| Formula | Symmetry | Case | Theory | Result | experiment |
|---|---|---|---|---|---|
| monoclinic elemental nitrogen | C2/c, No. 15 | +1% uniaxial strain along [001] | HSE06+D3(BJ) | computed Eg^dir 9.687 eV | N2 (Pa-3): optical gap = 8.5 eV (film, 6 K, VUV absorption) |
| monoclinic Ba3SrAg4S6 | Cm, No. 8 | on the lattice of Ba3SrAg4Se6 | r²SCAN | computed Eg^dir 1.605 eV | - |
| 3R-molybdenum(IV) selenide | - | +2.4% biaxial strain in the (0001) plane | vdW-DF-cx | computed Eg^dir 1.278 eV | unstrained MoSe2 (P63/mmc): smallest direct gap = 1.42 eV (bulk) |
| rutile titanium(IV) oxide | P42/mnm, No. 136 | - | HSE | computed Eg^dir 3.383 eV | smallest direct gap = 3.2 eV (rutile) |
| orthorhombic Na2AgCl3 | Immm, No. 71 | -1% biaxial strain in the (001) plane | PBE0 | computed Eg^dir 5.297 eV; total energy per atom referenced to zero strain 0.681 meV per atom; average in-plane stress (tensile positive) -0.493 GPa | - |
| trigonal InGa3Al2P6 | P3m1, No. 156 | - | WC | computed Eg^dir 0.934 eV | - |
| tetragonal SrLa2S2F4 | I4/mmm, No. 139 | +1% biaxial strain in the (001) plane | GGA-PBEsol | computed Eg^dir 1.735 eV | - |
| PtHgF6 | R-3 | - | evGW0@r2SCAN | computed Eg^dir 4.752 eV | - |
| tetragonal lead(IV) fluoride | I4/mmm, No. 139 | +0.5% biaxial strain in the (001) plane | rev-vdW-DF2 | computed Eg^dir 2.085 eV | - |
| Cd2MgSeTe2 | Imm2 | - | r2SCAN-L | computed Eg^dir 1.333 eV | - |
| monoclinic BiTe2 | C2/m, No. 12 | - | HSE | computed Eg^dir 0.812 eV | - |
| monoclinic Pb3Sn3SeS5 | Cm, No. 8 | - | r2SCANh | computed Eg^dir 1.318 eV | - |
| orthorhombic barium silicide | Pnma, No. 62 | -1% uniaxial strain along [010] | CAM-B3LYP | computed Eg^dir 4.279 eV | BaSi2 (Pnma): smallest direct gap = 1.39 eV (film, 500 nm, 295 K, direct absorption edge from photocurrent spectrum) |
| GaBP2 | P-4m2 | - | MN12-SX | computed Eg^dir 1.478 eV | - |
| orthorhombic K2Li2TiSe4 | C222, No. 21 | on the lattice of K2Li2TiTe4 | GGA-PBEsol | computed Eg^dir 1.932 eV | - |
| GaAl3BP5 | R3m | +1% biaxial strain in the (0001) plane | GGA-PBEsol | computed Eg^dir 0.833 eV | - |
| monoclinic MgWSe4 | C2/c, No. 15 | - | GW (G₀W₀@HSE06) | computed Eg^dir 1.013 eV | - |
| monoclinic ZrS2Br2 | C2/m, No. 12 | +2% biaxial strain in the (001) plane | BEEF-vdW | computed Eg^dir 1.532 eV | - |
| tetragonal RbCuO | I4/mmm, No. 139 | - | HSE | computed Eg^dir 2.752 eV | - |
| cubic dicalcium stannide | Fm-3m, No. 225 | +2% uniaxial strain along [001], other dimensions held | BLYP+D3 | computed Eg^dir 1.248 eV | unstrained Ca2Sn (Pnma): band gap = 0.9 eV (298 K) |
| tetragonal CsRbSr2P2 | P4mm, No. 99 | - | HSE | computed Eg^dir 1.917 eV | - |
| orthorhombic YCuSSe | Cmm2, No. 35 | - | evGW0@PBEsol | computed Eg^dir 1.836 eV | - |
| RbLi2SbBr6 | R-3 | -1.6% biaxial strain in the (0001) plane | DSH | computed Eg^dir 5.037 eV | - |
| ScIn2AlN4 | I-4 | - | HSE | computed Eg^dir 2.985 eV | - |